How well do first-principles methods describe LiCu3TiTe4 (P-43m)?

Lattice constant a. Measurements give 5.983 Å (single crystal, 293 K, single-crystal X-ray diffraction). Calculations give 6.087 Å with r2SCAN and 6.123 Å with HSE06.

Band gap. Measurements give 1.34 eV (powder, diffuse reflectance). Calculations give 1.76 eV with HSE06, 0.96 eV with rev-vdW-DF2, 1.19 eV with r2SCAN, 1.17 eV with r2SCAN+rVV10, 2.44 eV with PBEsol0, 0.99 eV with PBEsol, 1.12 eV with HLE16, 2.03 eV with HISS, 1.64 eV with HSEsol+SOC, 1.16 eV with HLE17, 0.99 eV with WC, 1.14 eV with MS-B86bl, 1.11 eV with r2SCAN+SOC and 1.18 eV with rSCAN.